crystal, symmetry, system, theory, remark, maximum zone-center phonon frequency (no LO-TO splitting) [1/cm], lab value
Cu2LiY3, P4/mmm, -, HSE12, without LO-TO splitting, 340, -
HgMgSe2, Pmc21, "+3.6% biaxial strain in the (001) plane, other dimensions held", r2SCAN meta-GGA, without LO-TO splitting, 252, -
Ni4CaO8, R-3m, ε_biax = +1% in the (0001) plane, GGA-PBEsol, without LO-TO splitting, 601, -
OsRb2O2F4, C2/m, +0.75% [010]/[100] shear strain, r²SCAN+D3(BJ)-ATM, without LO-TO splitting, 957, -
HfIr3, Pm-3m, -, GGA-PBEsol, without LO-TO splitting, 179, -
hexagonal-diamond germanium, -, "(11-20) in-plane biaxial strain of +2.4%, no out-of-plane cell relaxation", vdW-DF3-opt2, without LO-TO splitting, 266, "unstrained Ge (4-layer polytype, P63/mmc): highest zone-centre phonon 299 cm⁻¹ (powder, Raman)"
rubidium magnesium chloride (RbMgCl3), Pm-3m, "(110) in-plane biaxial strain of +1%, no out-of-plane cell relaxation", PET-OMAD-S+D3(BJ) (machine-learned potential), without LO-TO splitting, 297, -
Ni7PdSi4, I-42m, -, r2SCAN meta-GGA, without LO-TO splitting, 427, -
Ta2YLaO8, P2, "(001) in-plane biaxial strain of +2.4%, no out-of-plane cell relaxation", GGA-PBEsol, without LO-TO splitting, 762, -
YPtAs, P-6m2, -, MACE-MPA-0 (machine-learned potential), without LO-TO splitting, 199, -
ordered PbSe0.25Te0.75, Cmmm, -, r2SCAN meta-GGA, without LO-TO splitting, 115, -
Zn3Si5, R-3m, -, MACE-MPA-0 (machine-learned potential), without LO-TO splitting, 279, -